Simulation summary

GdFe₂B₂ in I4/mmm, #139 | r2SCAN | rigidity modulus: 78 GPa | E-modulus: 197 GPa
LiTiVO₅ in Cmc2₁, #36 | a learned potential, on a structure that the potential relaxed and DFT didn't | volume of the MLFF-optimized structure without DFT optimization: 12.73 Å^3/atom | E_f (MLIP energy and geometry, not DFT-relaxed): -2.670 eV atom⁻¹ | MLP-predicted formation energy with respect to competing phases for a structure relaxed by the MLP only, without DFT: 82 meV/atom
Si₄As₂O₁₁ in P3m1, #156 | r2SCAN+rVV10 | heat of formation: -2.47 eV atom⁻¹
β-SrSi2 in I41/amd | r2SCAN | ρ_calc: 3.49 g/cc | ΔE vs. competing phases: 11 meV/atom | cohesion energy: 4.12 eV atom⁻¹ | electronic density of states at the Fermi level N(E_F): 0.28 per eV per atom; vs measured: density = 3.51 g/cm³ (α-ThSi2 type, high-pressure high-temperature synthesised form, X-ray diffraction)
Li₄MoO₅ in P1̄, #2 | r2SCAN | compression modulus: 87 GPa
Rb₂NaCrF₅ in P4/mmm, #123 | r2SCAN+U | max. atomic moment: 2.88 μB | magnetic polarization J: 0.00 T | FM stabilisation energy against the most favourable competing order: -33 meV per magnetic atom
SrZnF4 in I41/a | HSEsol | average volume per atom: 14.1 Å^3/atom; vs measured: volume = 14.42 Å³/atom (diffraction)
Rb₃Bi₂Br₉ in P1, #1 | r2SCAN+rVV10 | heat of formation: -1.35 eV atom⁻¹
dawsonite-type NaGa(CO₃)(OH)₂ | r2SCAN+rVV10 | net magnetic moment μ: 0.00 μ_B/atom
Cu₃VO₄ in I4̄2m, #121 | HSE06 | heat of formation: -1.28 eV atom⁻¹
NbMoO₂F₄ in I4/m, #87 | r2SCAN+U | calculated direct gap E_g^dir: 1.79 eV
Ti4Rh in I4/mmm | PBE | net magnetic moment μ: 0.00 μ_B/atom
CaMnO₂ in I4₁/amd, #141 | HSE06 | net magnetic moment μ: 0.00 μ_B/atom
MnFeCoB in F-43m | r2SCAN | average volume per atom: 9.5 Å^3/atom
Zn₂In₂S₅ in P6₃mc, #186 | r2SCAN+rVV10 | heat of formation: -0.78 eV atom⁻¹
YbPt in Pnma | r2SCAN | ρ_calc: 14.07 g/cc | ΔE vs. competing phases: 7 meV/atom | cohesion energy: 5.05 eV atom⁻¹ | electronic density of states at the Fermi level N(E_F): 2.19 per eV per atom
quadruple perovskite CeCu₃Mn₄O₁₂ | r2SCAN | net magnetic moment μ: 0.55 μ_B/atom
SrCaMn₂O₆ in P6̄m2, #187 | r2SCAN+U | net magnetic moment μ: 0.00 μ_B/atom
LaSc3S6 in C2/m | r2SCAN | heat of formation: -2.28 eV atom⁻¹
CaFeF6 in P-1, element: Li | r2SCAN+U | average binding energy E_b of Li in the voids of the host lattice: 6.31 eV atom⁻¹ | average lithium insertion voltage: 6.31 V | volume expansion upon Li insertion: 6.7 % | moles of Li atoms taken up per mole of host formula units: 1 | energy above the convex hull of competing phases when fully loaded with lithium: 29 meV/atom
CsCoFeO4 in I-4 | r2SCAN+U | average volume per atom: 19.8 Å^3/atom
LaCoSi in P4/nmm, #129 | r2SCAN | ρ_calc: 6.18 g/cc | ΔE vs. competing phases: -69 meV/atom | cohesion energy: 5.08 eV atom⁻¹ | electronic density of states at the Fermi level N(E_F): 0.30 per eV per atom
K₂CoO₂ in P2₁/c, #14 | r2SCAN | ρ_calc: 2.99 g/cc | ΔE vs. competing phases: 18 meV/atom | cohesion energy: 3.78 eV atom⁻¹
GdRh₃ in R3̄m, #166 | r2SCAN | compression modulus: 176 GPa
Li₅CoNi₂Si₄ in P3̄m1, #164 | r2SCAN | heat of formation: -0.28 eV atom⁻¹
Ho₅O₅Br₃Cl₂ in P4/n, #85 | HSE06 (remark: 4f levels left out) | calculated direct gap E_g^dir: 5.91 eV
InOI in Pmmn | HSE06 | calculated band gap E_g: 1.97 eV
gamma-LiIO₃ | PBE | average volume per atom: 15.3 Å^3/atom; vs measured: volume = 14.56 Å³/atom (diffraction)
TiMoBe₄ in F4̄3m, #216 | r2SCAN | average volume per atom: 10.6 Å^3/atom
Mg2IrH5 in P4/nmm | r2SCAN | QTAIM atomic charge q(H): -0.43 e
Cs₃Mn₆Te₈ in C2, #5 | PBE | ρ_calc: 4.69 g/cc | cohesion energy: 3.13 eV atom⁻¹ | electronic density of states at the Fermi level N(E_F): 0.63 per eV per atom
HgPtCl₆ in R3̄, #148 | r2SCAN+rVV10 | heat of formation: -0.70 eV atom⁻¹